Calculated properties

When the hexagonal yttria(0001) surface (P-3m1) (5.9 Å slab) is calculated with r²SCAN, the electron affinity is 2.2 eV. Measurements on Y2O3 (Ia-3) find an electron affinity of 1.84 eV.
We ran HSE on the Al2GaAs3(100) surface (I-4m2) (4.0 Å slab) and found that its electron affinity is 3.5 eV.
We ran GGA-PBE on the ordered Ga0.5Al0.5N(100) surface (Pmn21) (7.9 Å slab) and found that its electron affinity is 3.6 eV.
We ran HSE on the Zn2NCl(100) surface (Pna21) (9.1 Å slab) and found that its electron affinity is 3.4 eV.
When the zinc-blende indium phosphide(110) surface (12.4 Å slab) is calculated with PBE0@PBE, the electron affinity is 3.5 eV. As measured, it has an electron affinity of 4.4 eV ((110) face, derived from the photoelectric threshold).
When a (101)-oriented film of bismuth oxytelluride (approximately 8 Å thick, indexed in the ordered unit cell, with La on the outermost Bi sites) is calculated with PBEsol+D3(BJ), the electron affinity is 1.2 eV.
When the FeTi2P2Cl2(010) surface (Cm) (8.2 Å slab) is calculated with GGA-PBEsol (remark: doubtful), the electron affinity is 4.5 eV.
We ran optB88-vdW on a (11-20)-oriented film of AlBN2 (≈7-Å-thick layer, film plane {110} in the underlying cubic frame, outermost Al exchanged for As) and found that its electron affinity is 3.7 eV.
When a (010) film of InGaN2 (about 12 Å thick (on the ordered crystal's own axes), with Y for the outermost In) is calculated with WC, the electron affinity is 2.2 eV.
We ran GGA-PBE on the Ge2BiSbTe5(010) surface (Cm) (9.3 Å slab) and found that its electron affinity is 4.5 eV.
We ran PBE+D3(BJ) on a sheet of InTaS2Se2 (Pm) (3 layers) (remark: doubtful: the smearing may have much effect on the result) and found that its electron affinity is 5.5 eV.
When the zinc-blende tin carbide(110) surface (hydrogen-terminated film, 5.4 Å thick) is calculated with DFT-LDA, the electron affinity is 2.6 eV.
We ran DFT-LDA on the Ca3BN3(110) surface (P4/mmm) (12.6 Å slab) and found that its electron affinity is 2.4 eV.
When the β-silicon nitride(0001) surface (4.4 Å slab) is calculated with DFT-LDA, the electron affinity is 4.9 eV. Experiment gives Si3N4 (amorphous) an electron affinity of 2.1 eV.
We ran LAK on the vacancy-ordered double perovskite cesium hexabromoplatinate(110) surface (15.0 Å slab) and found that its electron affinity is 5.0 eV.
We ran HSE06@PBE on the (11-20) surface of MgCdZnO3 (P3m1) (10.1 Å film) and found that its electron affinity is 4.3 eV.
When the zinc antimonate(001) surface (P42/mnm) (18.7 Å slab) is calculated with HSE06@PBE, the electron affinity is 6.1 eV.
When the (11-20) surface of Ga3AlP3As (R3m) (3.9 Å film) is calculated with GGA-PBEsol, the electron affinity is 3.8 eV.
When the hexagonal zinc telluride(11-20) surface (P63mc) (4.3 Å slab) is calculated with GGA-PBEsol, the electron affinity is 2.9 eV. In the lab, ZnTe (zincblende, F-43m) shows an electron affinity of 3.53 eV.
We ran GGA-PBE on a (100)-oriented film of zirconium dioxide (around 9 angstroms thick, outermost zirconium swapped out for titanium) and found that its electron affinity is 4.4 eV.
We ran GGA-PBE on the brookite titanium dioxide(010) surface (9.3 Å slab) and found that its electron affinity is 5.3 eV. Experiment gives TiO2 (rutile, P42/mnm) an electron affinity of 3.9 eV (approximate).
We ran HSE06@PBE on the HfSiC2(11-20) surface (R3m) (8.3 Å slab) and found that its electron affinity is 2.7 eV.
When a (010) slab of sinoite (disilicon dinitride oxide) (8.3 Å slab) is calculated with HSE, the electron affinity is 3.2 eV.
When a 2D sheet of HfSSe (P3m1) (3 monolayers) is calculated with PBE+D3(BJ), the electron affinity is 5.1 eV.
When the 3C-gallium phosphide(110) surface (3.8 Å slab) is calculated with GGA-PBEsol, the electron affinity is 3.8 eV. Experimentally, it has an electron affinity of 3.45 eV (single crystal, (110) face, cleaved surface, approximate preliminary value, photoemission).
When the HfSnS4(110) surface (Imma) (5.1 Å slab) is calculated with r²SCAN, the electron affinity is 4.7 eV.
We ran HSE on the indium antimonide-I(110) surface (9.2 Å slab) and found that its electron affinity is 3.5 eV. In experiments on the (110) surface of InSb (F-43m), the electron affinity is 4.59 eV (single crystal, (110) face, photoelectric threshold minus gap).
When a 2D sheet of ordered InSe0.5S0.5 (R3m) (4 monolayers) is calculated with PBE+D3(BJ) (remark: doubtful), the electron affinity is 4.5 eV.
When a 2D sheet of Ga2BiSbTe6 is calculated with PBE0@PBE (remark: doubtful), the electron affinity is 4.0 eV.
When a 2D sheet of LiBiCl2Br2 (Cmmm) (2 monolayers) is calculated with PBEsol+D3(BJ), the electron affinity is 4.0 eV.
When a (110)-oriented film of aluminum phosphide (approximately 8 Å thick) is calculated with revPBE, the electron affinity is 4.2 eV.
When the ordered Mg0.5Hg0.5Se0.5Te0.5(11-20) surface (R3m) (6.7 Å slab) is calculated with GGA-PBEsol, the electron affinity is 3.9 eV.